Formula & Space group & System & Theory & Remark & Result & lab value \\
\hline
Zr$_3$NbIn$_2$C$_2$ & P3m1, no. 156 & - & AM05 & - & electronic DOS in a window of about ±0.2 eV centered on the Fermi energy 0.363 states/eV per atom & - \\
Na$_2$CdBr$_4$ & Cmmm, no. 65 & -0.75% [001] uniaxial strain & mTASK & - & computed smallest direct gap 5.355 eV & - \\
KBaP & F-43m & +1.2% biaxial strain in the (110) plane & rSCAN & doubtful & hole eff. mass (directional harmonic avg.) 1.381 m_e & - \\
BaLiSi & P6$_3$/mmc, no. 194 & in the unit cell of BaZnSi & r2SCAN & - & electronic DOS in a window of about ±0.2 eV centered on the Fermi energy 0.826 states/eV per atom & - \\
K$_2$MnCl$_4$Br$_2$ & I4/mmm, no. 139 & +2.4% [001] uniaxial strain & PBEsol & - & volume per atom 26.3 Å^3/atom & - \\
V4CrRu & P4/mmm & - & MACE-MPA-0 (machine-learned potential) & - & modulus of rigidity (Hill average) 95.16 GPa; E$_{VRH}$ 251.4 GPa; elastic modulus C$_{11}$ 400.1 GPa; elastic modulus C$_{12}$ 141.9 GPa; elastic modulus C$_{13}$ 159.5 GPa; elastic modulus C$_{33}$ 386.1 GPa & - \\
MgTeMoO6 & P21212 & +2% biaxial strain in the (001) plane & DD-r2SCANH & - & computed E$_g$ 4.94 eV & - \\
PoSe$_3$ & Im-3m, no. 229 & (001)-plane biaxial strain: +1.5% & PBEsol & - & electronic DOS in a window of about ±0.2 eV centered on the Fermi energy 0.585 states/eV per atom; Fermi velocity averaged over the Fermi surface 12.25 10⁵ m/s; average in-plane stress (tensile positive) 2.099 GPa & - \\
WMo$_3$VC$_5$ & Amm2, no. 38 & - & PET-OMat-S (machine-learned potential) & - & volume per atom 10.2 Å^3/atom & - \\
Pd5ZnBi & P4/mmm & +3% biaxial strain in the (001) plane & r2SCAN & - & lattice parameter a 4.065 angstrom; unit-cell parameter c 7.358 angstrom; D$_{calc}$ 11.01 g/cc; mean nearest-neighbour distance 2.726 angstrom; shortest center-to-vertex distance in the Zn coordination polyhedron 2.719 angstrom; maximum first-shell bond length around zinc 2.874 angstrom & - \\
BaCu$_2$TiS$_4$ & I222, no. 23 & at 4.5 gigapascals & HSE06 & - & lattice parameter a 5.953 angstrom; b-axis lattice constant 7.034 angstrom; unit-cell parameter c 7.917 angstrom; D$_{calc}$ 4.413 g/cc; mean nearest-neighbour distance 2.319 angstrom; shortest center-to-vertex distance in the S coordination polyhedron 2.198 angstrom & - \\
TiTa$_2$Mo & P4/mmm, no. 123 & - & PBEsol & - & lowest zone-center optical phonon frequency (negative if imaginary) 80.46 cm⁻¹ & - \\
TaNiB & Cmcm, no. 63 & - & PBEsol & - & electronic DOS in a window of about ±0.2 eV centered on the Fermi energy 0.347 states/eV per atom & - \\
CaNiSi$_2$ & P6$_3$/mmc, no. 194 & +2% [0001] uniaxial strain & r2SCAN & - & volume per atom 17.5 Å^3/atom & - \\
Na$_3$PS$_4$ & Pmn2$_1$, no. 31 & - & PBEsol+D3(BJ) & doubtful: it includes the strain energy of another functional's geometry & ΔH$_f$ -0.94 eV atom⁻¹ & - \\
monoclinic benzene (C$_6$H$_6$) & - & +3% equibiaxial strain in (001), other strain components zero & r2SCAN+D3(BJ)-ATM & - & computed E$_g$ 4.62 eV & - \\
LiCuBi$_2$O$_2$S$_2$ & P-4m2, no. 115 & - & evGW0@r2SCAN & - & computed E$_g$ 1.42 eV & - \\
Nb$_2$MoTe$_6$ & C2/m, no. 12 & - & r2SCAN+D3(BJ) & - & lattice parameter a 17.54 angstrom; b-axis lattice constant 3.635 angstrom; unit-cell parameter c 8.078 angstrom; D$_{calc}$ 7.254 g/cc; mean nearest-neighbour distance 2.722 angstrom; β (conventional cell) 111.5 ° & - \\
RbTlRuF$_6$ & F-43m, no. 216 & in the unit cell of KTlRuF$_6$ & SOGGA11 & doubtful: the average over energy may be far from the value at the Fermi level itself, and can even change the other way & electronic DOS in a window of about ±0.2 eV centered on the Fermi energy 0.899 states/eV per atom & - \\
WSi$_7$C$_8$ & P3m1, no. 156 & - & GFN1-xTB (tight binding) & - & electronic DOS in a window of about ±0.4 eV centered on the Fermi energy 0.149 states/eV per atom & - \\
SbSiSe & P4/nmm & - & rev-vdW-DF2 & - & electronic DOS in a window of about ±0.2 eV centered on the Fermi energy 0.559 states/eV per atom & - \\
In$_4$Al$_3$P$_4$Sb$_3$ & R3m, no. 160 & - & PET-OMAD-S (machine-learned potential) & - & incompressibility 58 GPa & - \\
Pt$_5$Ni$_4$ & C2/m, no. 12 & - & BLYP & - & net magnetization 0.47 μB/atom & - \\
Ti$_3$Co$_2$Cu$_2$Al & Pmm2, no. 25 & - & PBEsol & - & electronic DOS in a window of about ±0.2 eV centered on the Fermi energy 1.004 states/eV per atom; degree of spin polarisation around E$_F$ -9.21 %; maximum atom-resolved spin moment 0.534 μ_B & - \\
Heusler FeCo$_2$In & Fm-3m, no. 225 & - & PBEsol & - & net magnetization 1.27 μB/atom & - \\
MgGeS$_3$ & Pnma, no. 62 & - & LDA & - & hole eff. mass (directional harmonic avg.) 0.301 m_e & - \\
CoSi$_2$ & C2/m, no. 12 & - & PET-OMat-S (machine-learned potential) & - & volume per atom 12.7 Å^3/atom & CoSi2 (Fm-3m): volume 12.87 Å³/atom (diffraction) \\
ordered In$_{0.6}$Sc$_{0.4}$N & C2/m, no. 12 & +1% [001] uniaxial strain & AK13 & - & average electron effective mass 0.22 m_e & - \\
Ba$_4$CuAuSi$_6$ & Fmm2, no. 42 & - & HSE06 & - & ΔH$_f$ -0.53 eV atom⁻¹ & - \\
Cs$_3$KAg$_2$As$_2$ & Pm, no. 6 & - & HSE06 & - & ΔH$_f$ -0.41 eV atom⁻¹ & - \\
SrZnGeSe4 & Ama2 & - & PBEsol & - & average electron effective mass 0.40 m_e & - \\
rutile MoO$_2$ & P4$_2$/mnm, no. 136 & (110)-plane biaxial strain: +1.5% & LDA & - & maximum atom-resolved spin moment 0.000 μ_B & - \\